Ga4AlP2As3 (space group Cm) by r²SCAN => V/N 21.7 Å³ per atom
tetragonal BaSrZr2O6 (space group I-42m) by GGA-PBE => V/N 14.7 Å³ per atom
FeCo2Ni (space group I-4m2) by GGA-PBEsol => N(E) within ~0.2 eV of E_F 0.848 states/eV per atom, mean Fermi speed 3.072 10⁵ m/s, spin polarisation of the electronic states near the Fermi level -54.00 %, largest local spin magnetic moment μ_spin 2.553 Bohr magnetons
BaScGeH (space group P-6m2), La substituting for Ba, 1 in 8 by PW91 (remark: doubtful: it includes the strain energy of another functional's geometry) => substitutional energy 0.15 eV
cubic PtAsCu6 (space group Fm-3m), palladium substitutional on platinum, site fraction 1/4 by GGA-PBE => unit-cell edge length a 7.485 Å, average bond length at the dopant site (12 nearest neighbors) 2.649 Å, volumetric strain based on volume per atom -0.083 %
trigonal ordered In0.5Ga0.5Sb (space group P3m1), (11-20) facet, film 4.4 angstroms in thickness by GGA-PBEsol => theoretical minimum direct energy gap 1.273 eV; vs lab value: bulk In0.5Ga0.5Sb (alloy, F-43m): band gap = 0.34 eV
trigonal Al3PAs2 (space group P3m1), neutral phosphorus vacancy, 24-atom host supercell by r²SCAN (remark: doubtful: the moment doesn't fit the electron count, so bands are partly filled on this k-mesh) => M_tot per cell 0.778 Bohr magnetons, largest local spin magnetic moment μ_spin 0.056 Bohr magnetons
C49-titanium disilicide, (0 0 1) facet, film 10.6 angstroms in thickness by revPBE (remark: doubtful: it includes the strain energy of another functional's geometry) => surface energy 1.46 J m⁻²
hexagonal perovskite rubidium nickel chloride, lithium substitutional on nickel, site fraction 1/6 by HSE => theoretical width of the largest electronic gap close to E_F 3.343 eV, theoretical E_LUMO − E_HOMO 0.193 eV, M_tot per cell 9 Bohr magnetons, largest local spin magnetic moment μ_spin 1.568 Bohr magnetons
rhombohedral Ba4HgCdSn2 (space group R-3m), (10-10) facet, film 3.5 angstroms in thickness by r2SCAN+rVV10 => CBM depth below vacuum 2.35 eV
orthorhombic ordered Sc0.6In0.4N (space group Immm), (0 1 0) facet, film 9.2 angstroms in thickness by GGA-PBE => E_vac − E_VBM 4.00 eV
θ-alumina (space group C2/m), (0 0 1) facet, film 5.5 angstroms in thickness by r2SCAN+D4 => CBM depth below vacuum 3.09 eV; vs lab value: Al2O3 (phase not stated): electron affinity = 1.35 eV
Fe3Ga, (111) film, about 8 Å thick by RPBE => WF 4.61 eV
monoclinic Cd2MgZnSe4 (space group Pm) by GGA-PBEsol => formation energy from the elements -0.74 eV atom⁻¹
monoclinic Sb6STe8 (space group C2/m) by PET-OMat-S+D3(BJ) (machine-learned potential) (remark: without LO-TO splitting) => highest Γ-point phonon frequency 170 cm-1
nitratine (sodium nitrate) (space group R-3c), chlorine substitutional on oxygen, 16.7% Cl doping by SCAN (remark: doubtful) => M_tot per cell 0.429 Bohr magnetons, largest local spin magnetic moment μ_spin 0.115 Bohr magnetons
trigonal GaAlInP3 (space group P3m1), (11-20) facet, film 4.0 angstroms in thickness by GGA-PBEsol => E_vac − E_VBM 5.69 eV
rock-salt cesium chloride (space group Fm-3m), (0 0 1) facet, film 6.9 angstroms in thickness by GGA-PBE => E_vac − E_VBM 5.77 eV; vs lab value: CsCl (Pm-3m): ionisation energy = 7.71 eV (photoelectric threshold)
tetragonal hafnium oxide, (1 0 0) facet, film 16.2 angstroms in thickness by GGA-PBE => CBM depth below vacuum 1.89 eV; vs lab value: HfO2 (phase not stated): electron affinity = 2.5 eV
hexagonal copper(II) sulfide by GGA-PBEsol => N(E) within ~0.4 eV of E_F 0.301 states/eV per atom
ZrB12 (space group Fm-3m) by MACE-MPA-0 (machine-learned potential) => formation energy from the elements -0.24 eV atom⁻¹
α-manganese sulfide (space group Fm-3m), selenium substitutional on sulfur, site fraction 1/16 by GGA-PBE (remark: not the ground state) => substitutional energy 0.40 eV
monoclinic ScIn2AlN4 (space group Cm), (0 1 0) facet, film 8.5 angstroms in thickness by r²SCAN => avg. NN distance r_NN 1.968 Å, film thickness (nucleus to nucleus) 7.124 Å, separation of the closest pair of atoms 1.800 Å
BaCu (space group P63/mmc), (10-10) surface, 3.9 Å film by GGA-PBE => WF 2.65 eV; vs lab value: BaCu (P63/mmc): work function = 2.5 eV